Crystal  Symmetry  System  Method  Remark  Result  experiment
wurtzite GaAs  -  shear strain of +6.75% between the [0001] and [11$\bar{2}$0] directions  HISS  without LO-TO splitting  highest zone-center phonon frequency 280 cm-1  GaAs (P63mc): highest zone-centre phonon = 267 cm⁻¹ (nanostructure, Raman scattering at room temperature)
Ba2NiGe  R3m  -  HSE12  -  volume 37 Å³/atom  -
rhombohedral Co$_{4}$P$_{4}$SeS$_{3}$  R3  -  LDA+U  -  longitudinal speed of sound in a polycrystal 7.935 km/s; transverse speed of sound in a polycrystal 4.912 km/s; elastic Debye temperature 689.1 K  -
tetragonal Ga$_{2}$S$_{3}$  I4$_{1}$md  -  r²SCAN  -  volume 24 Å³/atom  Ga2S3 (Cc): volume = 21.34 Å³/atom (294 K, diffraction)
monoclinic Si$_{3}$CN$_{4}$  Pm  -  r²SCAN  -  static dielectric constant 9  -
tetragonal SnCaO$_{2}$S  P4mm  -  LAK  doubtful  hole mass (harmonic mean over directions) 1.218 m_e  -
YScGe2O7  C2  -  HSE06+BSE  -  refractive index at 589 nm with excitons 1.973  -
tetragonal CdZnMg$_{2}$S$_{4}$  I$\bar{4}$  -  DSH  -  calculated smallest direct gap 4.280 eV  -